Calculated properties

We ran r2SCAN meta-GGA on NaLaSe₂ (R3̄m) and found that its calculated direct gap Eg^dir is 3.03 eV. When CsAuO2 (Cmcm) is calculated with HSE06 hybrid DFT, the magnetic moment is 0.00 μ_B/atom. We ran r2SCAN meta-GGA on GdFeC₂ (Amm2) and found that its formation energy from the elements is -0.24 eV atom⁻¹. We ran r2SCAN+rVV10 on HgAu₂SnSe₄ (I222) and found that its K0 is 25 GPa. When LiGdO2 (Cmc21) is calculated with r2SCAN meta-GGA, the calculated direct gap Eg^dir is 3.17 eV. When (H₃O)Ca(HSO₄)₃ (R3c) is calculated with r2SCAN+rVV10, the formation energy from the elements is -1.52 eV atom⁻¹. We ran band alignment in DD-RSH-CAM (as a correction to r2SCAN) on the (11-20) surface of Zr2N2Se (P-3m1) (against: water) and found that its energy offset E_CBM − E(H⁺/H₂) at pH 7 (DD-RSH-CAM, vacuum scale) is 0.77 eV, its E(O₂/H₂O) − E_VBM at pH 7 from DD-RSH-CAM is -0.82 eV and its limiting driving force for water splitting at pH 7 (DD-RSH-CAM) is -0.82 eV. When TlF₃ (Fm3̄m) is calculated with HSE06 hybrid DFT, the calculated electronic band gap is 0.46 eV. When LiBaInSb₂ (P2/m) (spin-unpolarized) is calculated with r2SCAN meta-GGA, the atomic volume is 32.3 Å3/atom. When La2Hf2Ta2N5 (P-3m1) is calculated with r2SCAN meta-GGA, the formation energy from the elements is -1.47 eV atom⁻¹. We ran r2SCAN+rVV10 on Ba10N5IBr4 (R-3m) and found that its atomic volume is 29.3 Å3/atom. When GdMg6Pt3 (P63/m) is calculated with r2SCAN meta-GGA, the maximum local magnetic moment is 7.12 Bohr magnetons, the μ0M is 0.00 T, the absolute DOS spin polarization at EF is 0.0 % and the ferromagnetic stabilization energy relative to the lowest competing magnetic order is -5 meV per magnetic atom. When Mn₂SeS (R3̄m) is calculated with DFT (PBE), the maximum local magnetic moment is 4.07 Bohr magnetons, the μ0M is 0.00 T and the ferromagnetic stabilization energy relative to the lowest competing magnetic order is -135 meV per magnetic atom. We ran DFT (PBE) on NdBi2O4I (P4/mmm) and found that its formation energy from the elements is -1.85 eV atom⁻¹. We ran DFT (PBE) on CaSn₂F₆ (P1̄) and found that its atomic volume is 18.3 Å3/atom. As measured, CaSn2F6 (P-1) has a volume of 16.73 Å³/atom (diffraction). We ran r2SCAN+rVV10 on Rb₂AgBi (Cmcm) and found that its formation energy from the elements is -0.39 eV atom⁻¹. We ran r2SCAN+U+rVV10 on Mn₄AsBr₅ (Cm) and found that its density is 3.84 g/cc and its E_compound − E_competing phases is 46 meV per atom. We ran PBEsol+U+V (U and V by linear response) on Ni2PtO4 (Cmmm) (element: Ni) and found that its maximum local magnetic moment (PBEsol+U+V) is 1.70 Bohr magnetons. We ran r2SCAN meta-GGA on β-K2SO4-type Ba₂SiO₄ and found that its formation energy from the elements is -3.26 eV atom⁻¹. As measured, it has a formation enthalpy of -2297 kJ/mol, or -3.401 eV/atom (298 K, calorimetry). We ran DFT (PBEsol) on LiRhSiO₄ (P4₁22) and found that its atomic volume is 9.6 Å3/atom. We ran r2SCAN meta-GGA on CaMnSi (P4/nmm) and found that its calculated direct gap Eg^dir is 0.14 eV. We ran r2SCAN meta-GGA on Nb₂MoB₂ (P4/mbm) and found that its formation energy from the elements is -0.72 eV atom⁻¹. We ran r2SCAN+rVV10 on Tl₂SeO₄ (C2) and found that its calculated direct gap Eg^dir is 3.52 eV. When CaPd₂AuGe (P4/nmm) is calculated with r2SCAN meta-GGA, the atomic volume is 19.2 Å3/atom.